First-principles data

Q: What does r²SCAN+D3(BJ) give for monoclinic Nb₄C₂SeSTe₂ (Cm) (ε_biax = +0.5% in the (100) plane)?
A: The lowest optical phonon at the zone centre (negative if imaginary) is 94.85 cm⁻¹.

Measurements on unstrained Cs2NaAlF6 (R-3m) find a volume of 16.42 Å³/atom (diffraction).
Q: What does r2SCAN give for cubic Cs₂NaAlF₆ (Fm3̄m) (ε_biax = +1% in the (001) plane)?
A: The volume is 16.0 Å³ per atom.

Q: What does r2SCAN give for ZrV3Ru4 (P4/mmm)?
A: The net moment is 0.34 μB per atom.

Q: What does r²SCAN+rVV10 give for monoclinic W₃Te₅S (Cm) (remark: without LO-TO splitting)?
A: The top optical phonon is 363 cm⁻¹.